Crystal, Space group, Case, Functional, Remark, Result, expt.
antifluorite rubidium telluride, -, -, DFT (r2SCAN), -, density 3.163 g/cc; mean nearest-neighbor separation 3.706 Å; lattice constant a 8.558 Å; mean Rb-site bond distance (CN = 4) 3.706 Å, a = 8.49 Å (powder); Rb2Te (phase not stated): density = 3.62 g/cm³ (pycnometric)
ScInAl2N4, P2/m, -, HSE03, -, calculated min. direct gap 2.965 eV, -
tin dioxide, R32, -, DFT (PBE), -, atomic volume 26.9 Å^3/atom, SnO2 (P42/mnm): volume = 11.92 Å³/atom (diffraction)
Al2LuLaO6, I-42m, -, DFT (PBEsol), -, effective mass of electrons 0.69 m_0, -
manganese sulfide, P63/mmc, -, DFT (PBE), -, atomic volume 16.2 Å^3/atom, MnS (F-43m): volume = 21.95 Å³/atom (diffraction)
AlGaSb2, P-4m2, -, DFT (PBE), -, atomic volume 30.1 Å^3/atom, -
Ga2Cu2S3Se, C2, -, DFT (PBEsol), -, enthalpy of formation -0.57 eV per atom, -
Nb2TiZrN4, R3m, biaxially strained by -2% in the (0001) plane, DFT (PBEsol), doubtful, E_strain 13.15 meV per atom, -
NbMoS2Se2, P-6m2, -1.5% biaxial strain in the (0001) plane, GFN1-xTB (tight binding), -, mean density of states in a window of roughly ±0.2 eV centred on EF 0.857 states/eV per atom; E_strain 3.684 meV per atom; half-trace of the in-plane stress tensor (compression negative) -2.388 GPa, -
Li2GeTeO6, R3, "-1.5% biaxial strain in the (11-20) plane, other dimensions held", HSE06@PBE, -, calculated min. direct gap 3.544 eV, "unstrained Li2GeTeO6 (R3): band gap = 4.65 eV (powder, diffuse reflectance)"
ZrO2, Pca21, -0.8% uniaxial strain along [001], r²SCAN0, -, calculated Eg 6.62 eV, unstrained ZrO2 (phase not stated): band gap = 6.0 eV (298 K)
B4 magnesium oxide, -, +2.4% strain applied along the [0001] axis, PBE+D3(BJ), without LO-TO splitting, highest Γ-point phonon frequency 530 cm^-1, "unstrained MgO (rocksalt, Fm-3m): highest zone-centre phonon = 396 cm⁻¹ (single crystal, 300 K, infrared spectroscopic ellipsometry)"
Ti2ZrPb3O9, P4mm, -, DFT (r2SCAN), doubtful: it relaxed to a cell whose proportions differ from the given one's by over 8%, enthalpy of formation -2.59 eV per atom, -
Ga5InN6, P3m1, -, DFT (PBE), -, density 6.089 g/cc; mean nearest-neighbor separation 1.979 Å; lattice constant a 3.274 Å; unit-cell parameter c 16.08 Å; mean In-site bond distance (CN = 4) 2.119 Å, -
Al2GaAs3, P3m1, biaxially strained by +1.2% in the (0001) plane, DFT (PBEsol), without LO-TO splitting, highest Γ-point phonon frequency 365 cm^-1, -
ZrHf3O8, Cmmm, at p = 5 GPa, PBE0@PBE, -, calculated Eg 6.18 eV, -
AlScLa2O6, P4/mmm, at p = 2 GPa, DFT (PBE), -, effective mass of electrons 0.63 m_0, -
In4CdMgO8, F-43m, -, PBEsol+D3, doubtful, mh* (harmonic average over directions) 7.569 m_0, -
AlNbO4, Cmmm, +1% biaxial strain in the (001) plane, rSCAN, -, calculated Eg 1.80 eV, -
TaSiC2, R3m, -, DFT (PBEsol), -, mean density of states in a window of roughly ±0.2 eV centred on EF 0.386 states/eV per atom; mean Fermi speed 3.735 10⁵ m/s, -
AlNi4Re24, I-43m, -, DFT (PBE), -, lattice constant a 9.542 Å, -
yttrium tantalate, P-4m2, at p = 12 GPa, GW (G₀W₀@PBE), -, calculated min. direct gap 4.146 eV, "YTaO4 (C2/c) at ambient pressure: optical gap = 5.0 eV (single crystal, absorption edge from Tauc plots of polarized transmittance)"
alpha-germanium selenide, Pnma, -, DFT (LDA), -, atomic volume 21.2 Å^3/atom, volume = 22.91 Å³/atom (diffraction)
SnGeSTe, R3m, -, HSE06@PBE, -, calculated min. direct gap 0.732 eV, -
CrVO4-type PVO4, Cmcm, -, DFT (PBE), not the ground state, largest atomic spin magnetic moment 1.505 μB, "ordered moment = 0.8 μB (for V, 2 K, neutron powder diffraction)"
InNaF4, R-3m, -, DFT (PBEsol), -, calculated Eg 4.21 eV, -
PtZrSn2S4Se4, -, 2D sheet, optB86b-vdW, -, electron affinity χ 5.47 eV, -
MoVTaO8, Cm, biaxially strained by -3% in the (100) plane, DFT (r2SCAN), -, longest Mo–neighbour distance in the first coordination sphere 2.113 Å; (100) out-of-plane strain 2.333 %, -
Fe3Ni4Pt, I4/mmm, -, DFT (r2SCAN), doubtful: it includes the strain energy of another functional's geometry, enthalpy of formation -0.12 eV per atom, -
ZrTiO4, Pmmm, -1% uniaxial strain along [001], DFT (PBE), -, mh* (harmonic average over directions) 2.279 m_0; E_strain 1.459 meV per atom; applied uniaxial stress (σ > 0 for tension) -3.600 GPa, -
PbCaSn2O6, P4/mmm, -, DFT (PBE), -, atomic volume 13.7 Å^3/atom, -
yttrium orthoaluminate, Imma, biaxially strained by +1% in the (001) plane, DFT (PBEsol), -, calculated min. direct gap 4.417 eV, -